Computed values

Compound; Space group; System; lab value; Theory; Result
Zr2PN; #123; -; -; DFT-PBEsol; "DOS within ~0.4 eV of EF 0.409 states/eV per atom; polycrystalline shear modulus in the Voigt-Reuss-Hill approximation 105.0 GPa; E_VRH 264.2 GPa; ω_max(Γ) of the simulation cell 467.8 cm^-1; isotropic Poisson ratio (VRH) 0.259; aggregate compressional wave velocity VP 7.166 km/s"
PdAu7; Fm-3m; -; -; DFT-r2SCAN; "calculated density 17.95 g/cc; average nearest-neighbor distance 2.896 angstrom; unit-cell edge length a 8.190 angstrom; ⟨dNN⟩ (Au site, 12-fold coordination) 2.896 angstrom"
HfTi3Zn2; #164; on the lattice of HfTi3Al2; -; PBEsol+SOC; "DOS within ~0.2 eV of EF 1.483 states/eV per atom; maximum local spin moment 0.419 μB; largest single-atom μ_orb (magnitude) 0.008 μB"
orthorhombic tridymite (silicon(IV) oxide); #20; at 1.5 GPa; SiO2 (P42/mnm) at ambient pressure: optical gap 8.75 eV (single crystal, 290 K, optical absorption threshold); DFT (LDA); calculated minimum direct energy gap 6.066 eV